First-principles data

crystal  symmetry  case  measured  method  result
monoclinic CSi₇  Cm  -  -  PET-OMAD-S (machine-learned potential)  volume 17.2 Å³/atom
zinc-blende ZnS  -  -0.5% biaxial strain in the (111) plane  unstrained ZnS (F-43m): volume = 19.09 Å³/atom (diffraction)  Stillinger-Weber (force field)  volume 19.7 Å³/atom
TiMo2NbS8  P3m1  -3% uniaxial strain along [1-100]  -  LDA (VWN)  density of states within about 0.4 eV of the Fermi level 0.297 states/eV per atom
orthorhombic PbS₆SrZr₂  Pmm2  -  -  DFT-r2SCAN  electron effective mass 0.40 m_e